DFT results

Crystal	Space group	System	Functional	Calculated lowest direct bandgap [eV]	expt.
SiO2	Cmce	+0.5% uniaxial strain along [010]	DFT (PBEsol)	5.479	unstrained SiO2 (P42/mnm): optical gap = 8.75 eV (single crystal, 290 K, optical absorption threshold)